When BaCu6O4 in Pbcn is calculated with r²SCAN+U, the formation energy is -0.99 eV/atom.
When Al6TeO12 in R-3 is calculated with DFT-HSE06, the computed least direct gap is 5.09 eV, the computed band gap with spin-orbit coupling is 5.10 eV, the density is 4.76 g/cm³ and the energy above competing phases is 52 meV/atom.
When Sc3MgB4N2 in R-3m is calculated with DFT-r2SCAN, the bulk modulus is 184 GPa.
When MoO(OH) in R3m is calculated with r²SCAN+U, with HSE06's ε∞, the highest vibration at Γ, with the longitudinal shift is 2645 cm⁻¹.
We ran GW (G0W0 from r²SCAN) on BOF in Pca2_1 and found that its computed band gap is 13.37 eV.
We ran DFT-r2SCAN on Rb5SnP3 in Pnma and found that its bulk modulus is 15 GPa.
We ran DFT-r2SCAN on ZrSnO4 in Cmmm and found that its shear modulus is 98 GPa and its Young's modulus is 255 GPa.
When Cu4AlSi in Amm2 (spin-orbit: if heavy) is calculated with DFT-r2SCAN, the resistivity at 300 K of a square wire 8 nm wide in r2SCAN, with any correction for spin-orbit coupling is 15.0 μΩ cm.
We ran r²SCAN+rVV10 on the (01-11) surface of OsPt2 in P-3m1 and found that its surface energy is 2.38 J/m2.
When CsNaV2O6 in C2/c is calculated with DFT-r2SCAN, the formation energy is -2.52 eV/atom.
When cubic BAs is calculated with DFT-HSE06, the volume is 13.6 Å³/atom. Experimentally, it has a volume of 13.63 Å³/atom (diffraction).
We ran DFT-PBEsol on LaPr4Ga in P-3m1 and found that its density is 6.68 g/cm³, its energy above competing phases is 116 meV/atom and its states at Fermi level is 1.36 per eV per atom.